[PBE+D3] ordered Cu3Al0.5Ga0.5 (Pmm2): DOS near E_F (about ±0.2 eV) = 0.311 states/eV per atom
[r2SCAN] chalcopyrite BeSiN2, +2.4% axial strain along [001] at fixed cross-section: calculated E_g = 4.23 eV
[PBEsol] Mg6S4TeSe (P3), (0001) in-plane biaxial strain of -2.4% (remark: doubtful): hole effective mass (harmonic mean over directions) = 0.645 m_0
[AM05] Ga-Cu compound GaCu2 (I4/mmm): calculated E_g = 0.00 eV
[Stillinger-Weber (force field)] ordered Hg0.25Zn0.75S0.5Te0.5 (P3m1): atomic volume = 25.1 Å³/atom
[PET-OMat-S (machine-learned potential)] Ni2HgSi (nickel mercury silicide) (P4/mmm) (remark: without LO-TO splitting): ω_max(Γ) = 319 cm⁻¹
[PBEsol] Mn-Fe compound MnFe2 (C2/m), uniaxial [100] strain of -0.75% (remark: doubtful): DOS near E_F (about ±0.4 eV) = 1.173 states/eV per atom, maximum site-projected spin moment = 1.372 μB, elastic strain energy = 0.746 meV per atom, tension-positive uniaxial stress = -2.883 GPa
[PBE] rock-salt LaP: atomic volume = 27.7 Å³/atom [observed: volume = 27.18 Å³/atom (diffraction)]
[optB88-vdW] Ge2Bi2Te5 (Cm) (remark: without LO-TO splitting): ω_max(Γ) = 158 cm⁻¹
[MEAM (force field)] Mn-Co-Ni compound MnCoNi6 (P4/mmm): atomic volume = 11.1 Å³/atom
[r2SCAN] Ge3Si5 (Cmm2): calculated E_g = 0.60 eV
[PBE] KCuI3 (potassium copper iodide) (P6_3/mmc): wavenumber of the lowest-lying optical phonon at the Brillouin zone centre (negative if imaginary) = -33.65 cm⁻¹